Calculated properties

| crystal | space group | experimental value | method | remark | result |
|---|---|---|---|---|---|
| RbLiHfF$_6$ | F$\bar{4}$3m | - | HSE06 hybrid DFT | - | computed smallest valence-to-conduction band separation at the same k-point 9.93 eV |
| LiFe$_6$PtN$_2$ | Immm | - | r2SCAN meta-GGA | - | magnetization M 1.68 μB/atom |
| MnFe$_2$CoB$_4$ | Imm2 | - | r2SCAN meta-GGA | the magnetic order is undecided | maximum magnetic moment on an individual atom 2.11 Bohr magnetons; magnetization 0.00 T; absolute value of the spin polarization at E$_F$ 0.0 %; FM stabilisation energy against the most favourable competing order -8 meV per magnetic atom |
| potassium trisulfide (K$_2$S$_3$) | Cmc2$_1$ | volume = 27.08 Å³/atom (diffraction) | r²SCAN+rVV10 | - | V/N 26.3 Å³ per atom |
| NaCd$_2$F$_5$ | C2/c | - | r2SCAN meta-GGA | - | computed smallest valence-to-conduction band separation at the same k-point 4.09 eV |
| BaZnSbF | P4/nmm | - | r2SCAN meta-GGA | - | theoretical density 5.89 g/cm^3; formation energy with respect to competing phases -22 meV/atom; cohesive energy per atom 3.74 eV/atom; Fermi-level density of states 0.07 per eV per atom |
| BaCa$_2$F$_6$ | Immm | - | r2SCAN meta-GGA | - | ΔH$_f$ -4.18 eV/atom |
| Li$_2$MoNF$_5$ | P1 | - | r2SCAN meta-GGA | - | magnetization M 0.00 μB/atom |
| LiMnAs | Fddd | LiMnAs (LiMnP type, P4/nmm): density = 4.02 g/cm³ (measured density) | r2SCAN meta-GGA | - | theoretical density 4.20 g/cm^3; cohesive energy per atom 3.25 eV/atom |
| UTaTe8 | P4/mcc | - | r2SCAN meta-GGA | - | ΔH$_f$ -0.43 eV/atom |
| TlAlAs$_2$O$_6$ | P312 | - | r²SCAN+rVV10 | - | V/N 14.2 Å³ per atom |
| bismuth trifluoride (BiF$_3$) | R$\bar{3}$ | - | r²SCAN+D4 | - | magnetization M 0.00 μB/atom |